{"compound": "CdK3B5O10", "space_group": "P2_1/c, no. 14", "system": "at the r²SCAN equilibrium geometry", "method": "r²SCANh", "theoretical min. direct gap [eV]": 5.44}
{"compound": "Ni2MnIn", "space_group": "Fm-3m", "measured": "formation enthalpy -97.99 kJ/mol (298 K, direct reaction calorimetry)", "method": "PBEsol", "enthalpy of formation [eV/atom]": -0.05}
{"compound": "In2Li2GeS6", "space_group": "Cc, no. 9", "system": "at the r²SCAN equilibrium geometry", "measured": "optical gap 3.45 eV (at an unstated temperature)", "method": "QSGW with the vertex", "theoretical min. direct gap [eV]": 4.01}
{"compound": "InHg7S6Cl5", "space_group": "P-1, no. 2", "method": "BEEF-vdW", "lattice constant a [angstrom]": 7.758, "unit-cell parameter b [angstrom]": 11.109, "unit-cell parameter c [angstrom]": 14.351, "α [deg]": 110.56, "lattice parameter β [deg]": 107.15, "interaxial angle gamma [deg]": 91.22}
{"compound": "Zn2P2S6", "space_group": "C2/m", "measured": "a = 5.98, b = 10.347, c = 6.806 Å (295 K, powder XRD, on the paper's own axes)", "method": "r²SCAN+rVV10", "lattice constant a [angstrom]": 5.946, "unit-cell parameter b [angstrom]": 10.297, "unit-cell parameter c [angstrom]": 6.758, "lattice parameter β [deg]": 106.93}
{"compound": "barium hydride", "space_group": "Pnma, no. 62", "measured": "formation enthalpy -177 kJ/mol, or -0.6115 eV/atom (298 K)", "method": "r²SCANh", "enthalpy of formation [eV/atom]": -0.66}
{"compound": "diamond cubic Si", "space_group": "Fd-3m", "measured": "electronic permittivity 11.8 (from refractive index extrapolated to long wavelength)", "method": "PBE0", "electronic contribution to the dielectric constant": 10.9}
{"compound": "portlandite calcium hydroxide", "method": "revPBE+D3", "highest vibrational frequency at Γ including longitudinal-transverse optical splitting [cm⁻¹]": 3731}
{"compound": "cadmium telluride", "measured": "static permittivity 10.2 (zincblende, 300 K)", "method": "r²SCAN0", "static dielectric constant": 9.7}
{"compound": "V2GeC MAX phase", "method": "RPBE", "elastic tensor component C33 [GPa]": 269, "elastic tensor component C44 [GPa]": 129, "elastic tensor component C66 [GPa]": 85.6}
{"compound": "α-phosphorus sesquisulfide", "method": "HSE06", "remark": "it relaxed far from the starting structure", "theoretical min. direct gap [eV]": 3.79}
{"compound": "dysprosium oxide", "space_group": "Ia-3, no. 206", "measured": "a = 10.667 Å (cubic C-type (bixbyite))", "method": "LAK", "lattice constant a [angstrom]": 10.686}